{"formula": "gamma-CuI", "sg": "F-43m", "xc": "r2SCANh", "ΔH_f [eV/atom]": -0.30, "observed": "formation enthalpy -67.8 kJ/mol (298.15 K)"}
{"formula": "intermetallic BaAu", "sg": "Pnma, #62", "xc": "r²SCAN", "ΔH_f [eV/atom]": -0.79}
{"formula": "Cs₂SiO₂S", "sg": "C2/m, #12", "xc": "r2SCAN+rVV10", "ΔH_f [eV/atom]": -2.15}
{"formula": "Sr2PbO4-type Cd₂SnO₄", "xc": "r²SCAN", "ΔH_f [eV/atom]": -1.55}
{"formula": "calcium scandium hydride (CaSc₂H₇)", "sg": "I4/mmm, #139", "xc": "r²SCAN", "ΔH_f [eV/atom]": -0.66}
{"formula": "intermetallic DyFe₆Ga₆", "sg": "Immm, #71", "xc": "r²SCAN", "ΔH_f [eV/atom]": -0.28}
{"formula": "hafnium titanium nitride (Hf₃TiN₂)", "sg": "Amm2, #38", "xc": "r²SCAN", "ΔH_f [eV/atom]": -1.35}
{"formula": "cobalt manganese nitride (CoMnN₂)", "sg": "R3m, #160", "xc": "r²SCAN", "ΔH_f [eV/atom]": -0.19}
{"formula": "palladinite (PdO)", "xc": "r²SCAN", "ΔH_f [eV/atom]": -0.59, "observed": "formation enthalpy -116 kJ/mol (298 K, Kubaschewski thermochemical tables)"}
{"formula": "Ba₃SiI₂", "sg": "Fddd, #70", "xc": "r²SCAN", "ΔH_f [eV/atom]": -1.35}
{"formula": "BaLa2Fe2O7", "sg": "I4/mmm", "xc": "r²SCAN", "ΔH_f [eV/atom]": -2.83}
{"formula": "gamma-eucryptite (LiAlSiO4)", "sg": "Pc", "xc": "r²SCAN", "ΔH_f [eV/atom]": -3.01, "observed": "LiAlSiO4 (eucryptite): formation enthalpy -2123.3 kJ/mol (298.15 K)"}
{"formula": "nickel vanadium sulfide (NiV₂S₄)", "sg": "C2/m, #12", "xc": "r²SCAN", "ΔH_f [eV/atom]": -1.02}
{"formula": "calcium iron arsenide (CaFe₅As₃)", "sg": "P2₁/m, #11", "xc": "r2SCAN+rVV10", "ΔH_f [eV/atom]": -0.33}
{"formula": "strontium vanadium oxide (Sr₂V₃O₉)", "sg": "Cc, #9", "xc": "r2SCAN+U", "ΔH_f [eV/atom]": -2.85}
{"formula": "intermetallic Pd₃Cu₅", "sg": "Im3̄m, #229", "xc": "r²SCAN", "ΔH_f [eV/atom]": -0.10}